First-principles data

tripotassium phosphate (K₃PO₄) (P2₁3, No. 198) by r2SCAN, with faces that a learned potential relaxed and DFT didn't => nanoparticle formation energy ΔE_f at a size of 5 nm, using slab models relaxed only with a machine-learned interatomic potential -2.314 eV/atom
tau7-Fe₂Al₃Si₃, (011) surface plane, no spin by DFT-r2SCAN => work function 4.48 eV
Rb2WO4 (C2/m) by DFT-r2SCAN => shear modulus 10 GPa, E 27 GPa
Au₅Zn (C2/m, No. 12) by DFT-r2SCAN => ρ 17.14 g/cm³, ΔE vs. competing phases 18 meV atom⁻¹, crystal binding energy relative to isolated atoms 3.18 eV/atom, density of states at the Fermi level 0.26 per eV per atom
Na₂Sn₃O₇ (P-1, No. 2) by DFT-r2SCAN => shear modulus 33 GPa, E 86 GPa
EuY₂Sc₂HfO₈(O₂)₂ (Cm, No. 8) by DFT-r2SCAN => enthalpy of formation -3.12 eV/atom
BaCaMgWO₆ (P1, No. 1) by DFT-r2SCAN => shear modulus 77.7 GPa, E 197 GPa
Mo₃Si₄ (I4/mmm, No. 139) by DFT-r2SCAN => computed VBM–CBM gap 0.00 eV
LiHg₃₂Be₆MoSe₄₀ (P-4, No. 81), (001) surface plane by r2SCAN+rVV10 => E_surf 0.40 J m-2
Na₄Ni₅Nb₂O₁₂ (P2, No. 3) by r2SCAN+U => V/N 10.8 A^3/atom
Pb₄PtIr₃O₁₃ (R3m, No. 160) by DFT-r2SCAN => K_0 166 GPa
Li2Mg9HfW4O24 (R3) by a switching path (energies and Berry phases in r2SCAN+U) => intrinsic coercive electric field E_c 45.8 MV/cm
YPdIn₂ (Cmcm, No. 63) by DFT-r2SCAN => net magnetic moment μ 0.00 μ_B/atom
Na₂SrTeI₂ (I4/mmm, No. 139) by r2SCAN+rVV10 (remark: or more) => electron effective mass in the heaviest direction 50 m_0
NiCuSb₂ (P-3m1, No. 164), (10-12) surface plane, no spin by DFT-r2SCAN => E_surf 0.76 J m-2
CsRbSi₂ (C2/c, No. 15) by r2SCAN+rVV10 => enthalpy of formation -0.15 eV/atom
RbAgPtS₃ (P2₁/m, No. 11) by DFT-r2SCAN => shear modulus 15 GPa, E 40 GPa
InTeS (P2₁/c, No. 14) by r2SCAN+rVV10 => enthalpy of formation -0.49 eV/atom
NaSrPaZrO₆ (P2₁, No. 4) by DFT-r2SCAN => enthalpy of formation -3.44 eV/atom
zirconium nitride (ZrN) (P6₃/mmc, No. 194) by DFT-PBEsol => V/N 11.8 A^3/atom [experiment: ZrN (Fm-3m): volume = 11.99 Å³/atom (diffraction)]
Li₂GdSiO₃N (Cm, No. 8) by DFT-r2SCAN => shear modulus 71 GPa, E 180 GPa
Na₃LiW₄Mo₂Se₈ (P-1, No. 2), neutral selenium monovacancy (VSe) by r2SCANh => ΔM_tot per vacancy 0.00 Bohr magnetons
Ag₂MnTeO₆ (Imma, No. 74) by r2SCAN+U+rVV10 => net magnetic moment μ 0.30 μ_B/atom
Li2PtAl2 (R-3m), (0001) surface by DFT-PBEsol => E_surf 0.83 J m-2